DFT results

| formula | space group | case | theory | result | observed |
|---|---|---|---|---|---|
| Sn3Ge3Se5Te | P3m1 | bismuth atom occupying a tin lattice site (site 2 of 3), 1/9 substitution | HSE06 | calculated gap between filled and empty levels 0.000 eV | - |
| KTl | P63/mmc | - | r2SCAN | calculated gap between filled and empty levels 0.000 eV | - |
| In2Al4P5Sb | P3m1 | neutral Al interstitial, 36-atom cell | LDA | calculated gap between filled and empty levels 0.000 eV | - |
| CaPb2SnTe4 | P2/m | indium atom occupying a tin lattice site, 1/4 substitution | r²SCAN+SOC | calculated gap between filled and empty levels 0.000 eV | - |
| CaMg2AsBi | P3m1 | tin atom occupying a bismuth lattice site, 1/9 substitution | N12 | calculated gap between filled and empty levels 0.000 eV | - |
| Ga4Al3P7 | I-4m2 | silicon atom occupying a phosphorus lattice site (site 3 of 4), doped with 14.3% silicon | r²SCAN+D4 | calculated gap between filled and empty levels 0.000 eV | - |
| orthorhombic SrSnO3 | Pnma | chromium atom occupying a tin lattice site, 1/8 substitution | HSE06 | calculated gap between filled and empty levels 2.696 eV; net spin moment of the cell 2 μB; largest spin moment on one atom 1.817 μB | - |
| zincblende ZnSe | F-43m | iridium atom occupying a zinc lattice site, 1/16 substitution | LDA | calculated gap between filled and empty levels 0.175 eV; calculated widest gap near the Fermi level 0.281 eV | undoped ZnSe (F-43m): band gap 2.82 eV |
| Cd5Hg3S4Se4 | R3m | neutral mercury self-interstitial, periodic cell with 48 atoms | vdW-DF3-opt2 | calculated gap between filled and empty levels 0.053 eV | - |
| In6Te2Se3S | P3m1 | Pb substituting for In (site 6 of 6), 1 in 18 | HSE06+D3(BJ) | calculated gap between filled and empty levels 0.000 eV | - |
| SnSi11 | Pm | arsenic atom occupying a silicon lattice site (site 6 of 11), 1/22 substitution | TPSS | calculated gap between filled and empty levels 0.000 eV | - |
| CaZnSb2 | C2/m | silver atom occupying a zinc lattice site, 1/8 substitution | r2SCAN | calculated gap between filled and empty levels 0.000 eV | - |